* MnCoAl2 (Fm-3m), no spin: r²SCAN volume 11.7 Å³/atom
* triclinic Ba₄VN₄ (P-1): r2SCAN+rVV10 volume 22.1 Å³/atom
* trigonal Ca₄Sb₂O₉ (P-3c1): r²SCAN volume 13.6 Å³/atom
* orthorhombic BaPtZn₃ (Imma): r²SCAN volume 22.5 Å³/atom
* Rb2Ti4O9 (C2/m): r2SCANh volume 13.9 Å³/atom
* 1T-moly disulfide (P-3m1): vdW-DF3-opt2 volume 17.4 Å³/atom [experimental value: MoS2 (R3m): volume = 17.61 Å³/atom (diffraction)]
* rhombohedral LaOF (R-3m): r²SCAN volume 15.9 Å³/atom [experimental value: volume = 15.96 Å³/atom (diffraction)]
* CuMnCl3 (R-3): r2SCAN+U+rVV10 volume 20.9 Å³/atom
* Ga4As3P (P-43m): r²SCAN volume 22.1 Å³/atom
* monoclinic Ti₄O (P2/c): r²SCAN volume 14.3 Å³/atom
* orthorhombic BaSnS₃ (Pnma): r2SCAN+rVV10 volume 24.4 Å³/atom
* inverse spinel magnesium gallium oxide (Imma): r²SCAN volume 10.1 Å³/atom
* monoclinic NaSr₂AlP₃ (C2/m): r2SCAN+rVV10 volume 23.7 Å³/atom
* monoclinic InAl₂As₃ (Cc): r2SCAN+rVV10 volume 24.3 Å³/atom
* trigonal Fe₇Ni₂ (P-3m1): r²SCAN volume 11.6 Å³/atom
* monoclinic ordered CuAlTe₀.₅Se₁.₅ (C2): r2SCANh volume 23.0 Å³/atom
* Co2Si-type distrontium germanide: r2SCAN+rVV10 volume 33.1 Å³/atom [experimental value: volume = 33.67 Å³/atom (diffraction)]
* trigonal InGaTe (P3m1): r²SCAN volume 27.5 Å³/atom
* orthorhombic TaVW (Imma): r2SCAN+rVV10 volume 16.0 Å³/atom
* CaMg2N2 (P-3m1): r2SCAN+rVV10 volume 13.0 Å³/atom
* monoclinic Tb₂Mo₂C₃ (C2/m): r²SCAN volume 14.9 Å³/atom
* hexagonal CsNa₆Hg₄ (P-6m2): r²SCAN volume 31.8 Å³/atom
* monoclinic ordered Hf₀.₅Ti₂.₅C₂ (Cm): r²SCAN volume 12.6 Å³/atom
* triclinic Ba₂Co(SO₃)₃ (P-1): r2SCAN+U volume 15.8 Å³/atom
* trigonal palladium thiophosphate (P-3m1): r2SCAN+rVV10 volume 22.8 Å³/atom [experimental value: volume = 22.54 Å³/atom (diffraction)]
* hexagonal ScTi (P-6m2): r²SCAN volume 20.9 Å³/atom
* MnCoGa (I4mm): r²SCAN volume 12.8 Å³/atom
* hexagonal Sc₄Sb₃Te (P6₃/mmc): r2SCAN+rVV10 volume 25.2 Å³/atom
* tetragonal V₅S₄ (I4/m): r²SCAN volume 14.8 Å³/atom [experimental value: volume = 14.47 Å³/atom (diffraction)]
* tetragonal In₈Se (I4/mmm): HSE06+D3 volume 24.6 Å³/atom
* tetragonal NbMnPd₆ (P4/mmm): r²SCAN volume 15.1 Å³/atom
* Ge(TeO3)2 (P21/c): HSE06 volume 15.5 Å³/atom [experimental value: volume = 14.81 Å³/atom (293 K, diffraction)]